DFT results

With GGA-PBEsol, we obtain for GaNiPtZr (No. 187) (remark: without LO-TO splitting) a highest optical phonon frequency at Γ of 236 cm^-1.

Calculations on O6PbSrTe (No. 149) (+3% shear strain between [0001] and [11-20]) with r²SCAN (remark: without LO-TO splitting) yield a highest optical phonon frequency at Γ of 676 cm^-1.

Calculations on In3Al2N4As (R3m) with PET-OMat-S (machine-learned potential) (remark: without LO-TO splitting) yield a highest optical phonon frequency at Γ of 725 cm^-1.

With GGA-PBEsol, we obtain for Ru3Zn (No. 187) (-1% biaxial strain in the (10-10) plane) (remark: doubtful: differences from other cells or methods may come from unequal k-meshes, smearings or other settings; without LO-TO splitting) a highest optical phonon frequency at Γ of 296 cm^-1.

Calculations on AuSbSr (No. 194) with optB88-vdW (remark: without LO-TO splitting) yield a highest optical phonon frequency at Γ of 144 cm^-1.

With r²SCAN, we obtain for Cu2GeHgSSe3 (No. 8) (at 2 GPa) (remark: without LO-TO splitting) a highest optical phonon frequency at Γ of 351 cm^-1.

Calculations on AlOSr3 (No. 221) with DFT-LDA (remark: without LO-TO splitting) yield a highest optical phonon frequency at Γ of 247 cm^-1.

With GGA-PBEsol, we obtain for Bi2La2PSbY2 (No. 10) (-1.2% biaxial strain in the (100) plane) (remark: without LO-TO splitting) a highest optical phonon frequency at Γ of 233 cm^-1.

Calculations on Mo3AlGa2Sb3 (Fmm2) with r²SCAN (remark: without LO-TO splitting) yield a highest optical phonon frequency at Γ of 328 cm^-1.

With rVV10, we obtain for O (P42/mnm) (at 4.5 GPa) (remark: without LO-TO splitting) a highest optical phonon frequency at Γ of 1544 cm^-1.

Calculations on Ga2Al3As5 (C2) with GGA-PBEsol (remark: without LO-TO splitting) yield a highest optical phonon frequency at Γ of 353 cm^-1.

Calculations on MoNi (P4/nmm) with AM05 (remark: without LO-TO splitting) yield a highest optical phonon frequency at Γ of 235 cm^-1.

Calculations on LiNbO2 (No. 194) (-2% uniaxial strain along [11-20]) with GGA-PBEsol (remark: without LO-TO splitting) yield a highest optical phonon frequency at Γ of 714 cm^-1.

Calculations on Rh7Sn (No. 225) with PET-MAD-S 1.6 (machine-learned potential) (remark: without LO-TO splitting) yield a highest optical phonon frequency at Γ of 246 cm^-1.

With GGA-PBEsol, we obtain for Al4Fe5Si (No. 123) (+3% biaxial strain in the (110) plane) (remark: without LO-TO splitting) a highest optical phonon frequency at Γ of 366 cm^-1.

Calculations on Ag2O4SiZn (No. 7) (+1% uniaxial strain along [001], other dimensions held) with r²SCAN (remark: without LO-TO splitting) yield a highest optical phonon frequency at Γ of 922 cm^-1.

Calculations on B2Ga5InP8 (No. 160) (on the lattice of InGa5B2As8) with GGA-PBEsol (remark: without LO-TO splitting) yield a highest optical phonon frequency at Γ of 644 cm^-1.

With r²SCAN, we obtain for Rb2WO2F4 (C2/m) (on the lattice of K2WO2F4) (remark: without LO-TO splitting) a highest optical phonon frequency at Γ of 889 cm^-1.

With SevenNet-l3i5 (machine-learned potential), we obtain for NiAg2Cu3 (P2/m) (remark: without LO-TO splitting) a highest optical phonon frequency at Γ of 237 cm^-1.

With DFT-LDA, we obtain for periclase (MgO) (remark: without LO-TO splitting) a highest optical phonon frequency at Γ of 411 cm^-1. When it is measured, the highest zone-centre phonon is 396.5 cm⁻¹ (rocksalt, single crystal, 295 K, infrared reflectance).

With GGA-PBEsol, we obtain for AgNi2W (No. 123) (remark: without LO-TO splitting) a highest optical phonon frequency at Γ of 257 cm^-1.

With GGA-PBEsol, we obtain for CdNa2Se4Si (No. 82) (remark: without LO-TO splitting) a highest optical phonon frequency at Γ of 412 cm^-1.

Calculations on AuInSn (No. 46) with vdW-DF-C09 (remark: without LO-TO splitting) yield a highest optical phonon frequency at Γ of 157 cm^-1.

With PET-OMat-S (machine-learned potential), we obtain for GaSiTi (No. 63) (at 12 GPa) (remark: without LO-TO splitting) a highest optical phonon frequency at Γ of 439 cm^-1.

With N12, we obtain for VNi2Si2 (I4/mmm) (remark: without LO-TO splitting) a highest optical phonon frequency at Γ of 584 cm^-1.

With GGA-PBEsol, we obtain for As3B4Bi3In2 (No. 156) (remark: without LO-TO splitting) a highest optical phonon frequency at Γ of 622 cm^-1.

Calculations on GeLiP (No. 160) with PET-OMat-S (machine-learned potential) (remark: without LO-TO splitting) yield a highest optical phonon frequency at Γ of 364 cm^-1.

With GGA-PBEsol, we obtain for 2H-CSi (No. 186) (+2.4% biaxial strain in the (11-20) plane, other dimensions held) (remark: without LO-TO splitting) a highest optical phonon frequency at Γ of 775 cm^-1. As measured, unstrained CSi (3-layer polytype, F-43m) has a highest zone-centre phonon of 795 cm⁻¹ (Raman).

With PET-OMAD-S (machine-learned potential), we obtain for GaBAsSb (Pmm2) (remark: without LO-TO splitting) a highest optical phonon frequency at Γ of 560 cm^-1.

Calculations on Mn3Ni (Pm-3m) with MEAM (force field) (remark: without LO-TO splitting) yield a highest optical phonon frequency at Γ of 232 cm^-1.

Calculations on Ag2AlInO4 (No. 164) with GGA-PBEsol (remark: without LO-TO splitting) yield a highest optical phonon frequency at Γ of 680 cm^-1.

Calculations on Co3Ga4Mn (No. 123) with HSE (remark: doubtful; without LO-TO splitting) yield a highest optical phonon frequency at Γ of 231 cm^-1.